Task: estimate the r2SCAN+D4 result for Ga2PSCl (Pmn21, #31).
Answer: atomic volume 22.6 A^3/atom

Q: What does r2SCAN+D4 give for HgNbVO6 (Cm, #8)?
A: The atomic volume is 12.8 A^3/atom.

Q: What does r²SCAN give for Ca(ClO2)2 (C2, #5)?
A: The atomic volume is 17.1 A^3/atom.
In the lab, Ca(ClO2)2 (Ccce) shows a volume of 14.84 Å³/atom (293 K, diffraction).

Task: estimate the r2SCAN+rVV10 result for CsAuCl3 (I4/mcm) (no spin).
Answer: atomic volume 28.7 A^3/atom
Experimentally, CsAuCl3 (Fm-3m) has a volume of 28.61 Å³/atom (diffraction).

Q: What does r²SCAN give for Li2NiOs3Si2 (P-4m2)?
A: The atomic volume is 11.7 A^3/atom.

Task: estimate the r²SCAN result for YRhPdPb (F-43m, #216).
Answer: atomic volume 19.4 A^3/atom

Q: What does r2SCAN+rVV10 give for LuHCl (R-3m, #166)?
A: The atomic volume is 16.8 A^3/atom.

Task: estimate the r²SCAN result for ScBr2O4(ClO2) (C2, #5).
Answer: atomic volume 18.0 A^3/atom